GGA-PBE run on Mg3ZnS4 (space group P-6m2), In substituting for Zn, 1 in 4 (remark: doubtful: the moment doesn't fit the electron count, so bands are partly filled on this k-mesh) finished: computed largest energy gap near the Fermi level = 1.195 eV, computed energy gap between occupied and unoccupied states = 0.000 eV
PBEsol+D3 run on MgZnSn2O6 (space group R3), Ga substituting for Zn, 1 in 4 finished: computed largest energy gap near the Fermi level = 1.535 eV, computed energy gap between occupied and unoccupied states = 0.000 eV
TPSS run on Ge2Sc2Te5 (space group P-3m1, no. 164), neutral interstitial copper atom, cell size N_atoms = 36 finished: computed largest energy gap near the Fermi level = 0.611 eV, computed energy gap between occupied and unoccupied states = 0.000 eV
PBE+D3(BJ) run on HfS2Se2Sn (space group P3m1, no. 156), neutral missing tin atom, cell size N_atoms = 24 finished: computed largest energy gap near the Fermi level = 0.645 eV, computed energy gap between occupied and unoccupied states = 0.645 eV
optB88-vdW run on Mo3S3Se3Te2W (space group Pm, no. 6), neutral missing tellurium atom (next to 1 Mo and 2 W), cell size N_atoms = 24 finished: computed largest energy gap near the Fermi level = 0.411 eV, computed energy gap between occupied and unoccupied states = 0.411 eV
HSE06@PBE run on Al3GaN4 (space group Pm, no. 6), neutral gallium antisite on the aluminum site (site 1 of 3), cell size N_atoms = 32 finished: computed largest energy gap near the Fermi level = 4.798 eV, computed energy gap between occupied and unoccupied states = 4.798 eV [experimental value: Al0.75Ga0.25N (alloy, wurtzite, P63mc): band gap = 5.25 eV (film, 300 K, deep-UV photoluminescence)]
HSE06@PBE run on C3GeO8 (space group C2, no. 5) finished: computed largest energy gap near the Fermi level = 6.310 eV, computed energy gap between occupied and unoccupied states = 6.310 eV
LDA run on In2N5Sc3 (space group C2/m, no. 12), zinc-on-indium substitution, 1 out of 6 finished: computed largest energy gap near the Fermi level = 1.343 eV, computed energy gap between occupied and unoccupied states = 0.000 eV
PBE0@PBE run on t-HfO2, neutral missing hafnium atom, cell size N_atoms = 24 finished: computed largest energy gap near the Fermi level = 3.615 eV, computed energy gap between occupied and unoccupied states = 2.082 eV, total spin moment ms of the cell = 4 μB, highest spin moment of any atom = 0.403 μB [experimental value: undoped HfO2 (amorphous): band gap = 5.7 eV (electron energy loss spectroscopy)]
PBE+D3(BJ) run on cristobalite-type BO4P, neutral oxygen self-interstitial, cell size N_atoms = 48 finished: computed largest energy gap near the Fermi level = 4.873 eV, computed energy gap between occupied and unoccupied states = 4.873 eV
r²SCAN run on Al2H3O9P3 (space group P63/m, no. 176), nitrogen-on-oxygen substitution (2-fold site), 1 out of 18 finished: computed largest energy gap near the Fermi level = 4.152 eV, computed energy gap between occupied and unoccupied states = 1.791 eV
GGA-PBEsol run on S2Si, selenium-on-sulfur substitution in a sheet, 1 out of 24 finished: computed largest energy gap near the Fermi level = 1.493 eV, computed energy gap between occupied and unoccupied states = 1.493 eV
r²SCAN0 run on BrPZn2 (space group P3m1, no. 156) finished: computed largest energy gap near the Fermi level = 1.813 eV, computed energy gap between occupied and unoccupied states = 1.813 eV
GGA-PBE run on CdTe2Zn (space group P-4m2, no. 115), neutral missing zinc atom, cell size N_atoms = 32 finished: computed largest energy gap near the Fermi level = 1.020 eV, computed energy gap between occupied and unoccupied states = 0.000 eV
LDA run on B2S2Te (space group I41md, no. 109), arsenic-on-sulfur substitution, 1 out of 12 finished: computed largest energy gap near the Fermi level = 1.076 eV, computed energy gap between occupied and unoccupied states = 0.000 eV
GGA-PBE run on CuInS2 (space group P63/mmc, no. 194), zinc-on-indium substitution, 1 out of 8 finished: computed largest energy gap near the Fermi level = 0.906 eV, computed energy gap between occupied and unoccupied states = 0.000 eV [experimental value: undoped CuInS2 (chalcopyrite, I-42d): band gap = 1.53 eV (300 K)]
r²SCAN run on SnGe2N4 (space group P21/m), neutral Sn vacancy, 28-atom cell finished: computed largest energy gap near the Fermi level = 0.512 eV, computed energy gap between occupied and unoccupied states = 0.512 eV
HSE06@PBE run on O2Zr (space group P42/nmc, no. 137), bismuth-on-zirconium substitution, 1 out of 8 finished: computed largest energy gap near the Fermi level = 3.698 eV, computed energy gap between occupied and unoccupied states = 0.751 eV, total spin moment ms of the cell = 0.999 μB, highest spin moment of any atom = 0.189 μB [experimental value: undoped O2Zr (tetragonal, P42/nmc): band gap = 5.8 eV]
GGA-PBE run on SiGe (space group Cm), B substituting for Si (site 2 of 6), 1 in 18 finished: computed largest energy gap near the Fermi level = 0.204 eV, computed energy gap between occupied and unoccupied states = 0.000 eV [experimental value: Si0.5Ge0.5 (alloy, amorphous): optical gap = 1.43 eV (film, hydrogenated a-Si,Ge:H, about 50 at.% Ge, magnetron sputtered, Tauc plot)]
PBE+D3(BJ) run on SnGe3Si2N8 (space group Pm), neutral N vacancy (site 8 of 8), 28-atom cell finished: computed largest energy gap near the Fermi level = 0.755 eV, computed energy gap between occupied and unoccupied states = 0.000 eV
GFN1-xTB (tight binding) run on MoS2Se2W (space group Pm, no. 6), phosphorus-on-sulfur substitution (site 2 of 4), x_P = 25% (remark: doubtful: it relaxed to a cell whose proportions differ from the given one's by over 8%) finished: computed largest energy gap near the Fermi level = 0.400 eV, computed energy gap between occupied and unoccupied states = 0.000 eV [experimental value: MoS2Se2W (alloy, P63/mmc): optical gap = 1.74 eV (nanostructure, UV-Vis absorbance)]
PW91 run on HfO8Si2Zr (space group I-4, no. 82), neutral missing silicon atom (site 2 of 2), cell size N_atoms = 60 finished: computed largest energy gap near the Fermi level = 3.261 eV, computed energy gap between occupied and unoccupied states = 0.530 eV
GGA-PBEsol run on O4SiTi (space group Cmmm, no. 65), neutral missing oxygen atom (next to 2 Si and 1 Ti), cell size N_atoms = 24 finished: computed largest energy gap near the Fermi level = 1.504 eV, computed energy gap between occupied and unoccupied states = 0.379 eV
GGA-PBE run on spinel Al2CdSe4 finished: computed largest energy gap near the Fermi level = 1.493 eV, computed energy gap between occupied and unoccupied states = 1.493 eV [experimental value: Al2CdSe4 (I-4): band gap = 3.08 eV (13 K, optical energy gap)]
HSE03 run on ScGe2SbTe5 (space group P3m1), neutral Te vacancy (next to 3 Ge), 36-atom cell finished: computed largest energy gap near the Fermi level = 0.570 eV, computed energy gap between occupied and unoccupied states = 0.570 eV
HSE06@PBE run on CaMgTe2 (space group P3m1, no. 156), neutral magnesium self-interstitial, +1.2% biaxial strain in the (0001) plane, 36-atom supercell finished: computed largest energy gap near the Fermi level = 1.544 eV, computed energy gap between occupied and unoccupied states = 0.803 eV
revPBE run on HfO4Ti (space group Cm, no. 8) finished: computed largest energy gap near the Fermi level = 3.085 eV, computed energy gap between occupied and unoccupied states = 3.085 eV [experimental value: HfO4Ti (orthorhombic, Pbcn): optical gap = 3.42 eV (film, annealed, indirect allowed transition, XPS Hf:Ti 0.38:0.62, optical absorption)]
GGA-PBE run on LiGaS2 (space group R3m) finished: computed largest energy gap near the Fermi level = 0.595 eV, computed energy gap between occupied and unoccupied states = 0.595 eV [experimental value: LiGaS2 (orthorhombic Pna21): band gap = 4.15 eV (single crystal, optical absorption)]
WC run on Mg4STe3 (space group P3m1, no. 156), bismuth-on-tellurium substitution (site 2 of 3), 1 out of 12 (remark: doubtful: the moment doesn't fit the electron count, so bands are partly filled on this k-mesh) finished: computed largest energy gap near the Fermi level = 0.670 eV, computed energy gap between occupied and unoccupied states = 0.000 eV
HSE06 run on MgTe (space group I4/mmm, no. 139), ε_biaxial = +1.5%, strain plane (001) finished: computed largest energy gap near the Fermi level = 0.960 eV, computed energy gap between occupied and unoccupied states = 0.960 eV [experimental value: unstrained MgTe (zincblende, F-43m): band gap = 3.4 eV (direct, low temperature)]
LDA run on Mo2SSe3 (space group P-3m1, no. 164) finished: computed largest energy gap near the Fermi level = 0.396 eV, computed energy gap between occupied and unoccupied states = 0.396 eV
PBE+D3 run on MgZnO2 (space group P3m1), Sb substituting for Mg, under -1% of biaxial strain in the (0001) plane, 11.1% Sb finished: computed largest energy gap near the Fermi level = 1.484 eV, computed energy gap between occupied and unoccupied states = 0.000 eV [experimental value: Mg0.5Zn0.5O (alloy): band gap = 4.5 eV (film)]